DFT results

compound & symmetry & system & functional & formation energy [eV/atom] & experiment \\
\hline
claudetite II (As2O3) & P21/c & - & r2SCAN+D4 & -1.27 & formation enthalpy -654.7 kJ/mol, or -1.357 eV/atom (298.15 K, critical compilation of thermochemical measurements) \\
Cl1 O2 U1 & Cmmm & - & r2SCAN+rVV10 & -3.02 & Cl1 O2 U1 (phase not stated): formation enthalpy -1171.1 kJ/mol (298.15 K) \\
B1 F4 I1 Mg1 & P42/ncm & - & DFT-PBEsol & -2.60 & - \\
Al2 Cu1 Li1 & Cmcm & spin-unpolarized & DFT (r2SCAN) & -0.20 & - \\
Co2 O12 Sr3 Te2 & P1 & - & r2SCAN+rVV10 & -1.91 & - \\
Co1 Ni1 Se2 & P-3m1 & - & DFT (r2SCAN) & -0.26 & - \\
Ca2 Co3 Ge5 & C2/c & - & DFT (r2SCAN) & -0.36 & - \\
K1 S2 Sb1 & Cc & - & r2SCAN+rVV10 & -0.84 & - \\
Ga1 Ir1 Na1 O5 & C2/c & - & r2SCAN+rVV10 & -1.37 & - \\
Be2 Os1 & P-62m & - & DFT (r2SCAN) & -0.33 & - \\
NiRhAl4 & Pmn21 & - & DFT (r2SCAN) & -0.68 & - \\
Ag1 Cu1 S1 & Cmcm & - & r2SCAN+rVV10 & -0.16 & - \\
Ir1 S2 & C2/m & - & DFT (r2SCAN) & -0.49 & Ir1 S2 (Pnma): formation enthalpy -138 kJ/mol \\
F6 H2 Na1 O6 P3 & C2/c & - & r2SCAN+rVV10 & -2.38 & - \\
Mn2 O6 Sm1 Tb1 & P21/m & - & r2SCAN+U+rVV10 & -3.05 & - \\
CsRbTe & Pnma & - & DFT (r2SCAN) & -1.24 & - \\
VS & Pnma & no spin & r2SCAN+rVV10 & -1.08 & VS (phase not stated): formation enthalpy -45 kcal/mol (298 K) \\
O8 Sc2 V5 & P2 & - & r2SCAN+U & -2.68 & - \\
Cl4 O3 & P-1 & - & DFT (r2SCAN) & 0.10 & - \\
K1 S8 V5 & Cm & - & DFT (r2SCAN) & -1.30 & - \\
B8 Lu1 Sc1 & Cmmm & - & DFT (r2SCAN) & -0.56 & - \\
Ca1 Gd2 Se4 & Fd-3m & - & DFT (r2SCAN) & -2.14 & - \\
Pt2 Sb2 Sr1 & P4/nmm & - & r2SCAN+rVV10 & -0.84 & - \\
Ba1 Ge2 & P42/mmc & - & DFT (r2SCAN) & -0.56 & - \\